Computed values

| compound | space group | system | theory | remark | result | experiment |
|---|---|---|---|---|---|---|
| MgGe2As2 | I41/amd | - | r²SCAN+rVV10 | - | net magnetization 0.00 Bohr magnetons per atom | - |
| Li2YbGeTe4 | I-42m | - | r²SCAN+rVV10 | the magnetic order is undecided | net magnetization 0.01 Bohr magnetons per atom | - |
| CaCu2O3 | Pmmn | - | DFT-r2SCAN | - | largest atomic magnetic moment 0.51 Bohr magnetons; saturation magnetic polarisation J_s 0.00 T | ordered moment = 0.2 μB (orthorhombic pseudo-ladder, single crystal, for Cu, neutron diffraction) |
| TiNb2O5 | P1 | - | r²SCAN+U | - | density ρ 5.73 g/cc; decomposition energy (negative if stable) 137 meV per atom | - |
| LaSnF5 | P21/m | spin-paired calculation | r²SCAN+rVV10 | - | E_f -3.56 eV atom⁻¹ | - |
| SrFe4V2O12 | R3m | - | r²SCAN+U | - | K_0 135 GPa | - |
| Ta5Si4 | Pnma | - | DFT-r2SCAN | - | net magnetization 0.00 Bohr magnetons per atom | - |
| Sr2MnO3 | Pnma | - | DFT-HSE06 | - | computed energy band gap 3.34 eV | - |
| HgBeSe2 | I-42d | - | DFT-HSE06 | - | volume 22.3 Å³ per atom | - |
| Ta13Ge2 | P42/m | spin-paired calculation | DFT-r2SCAN | - | density ρ 15.60 g/cc; cohesive energy (E_coh) 7.54 eV atom⁻¹; Fermi-level density of states 0.564 per eV per atom | - |
| HfVOsAl | F-43m | - | DFT-r2SCAN | - | density ρ 11.75 g/cc; decomposition energy (negative if stable) 114 meV per atom; cohesive energy (E_coh) 6.16 eV atom⁻¹; Fermi-level density of states 0.85 per eV per atom | - |
| Ca2CoO4 | P21/c | - | DFT-HSE06 | - | net magnetization 0.00 Bohr magnetons per atom | - |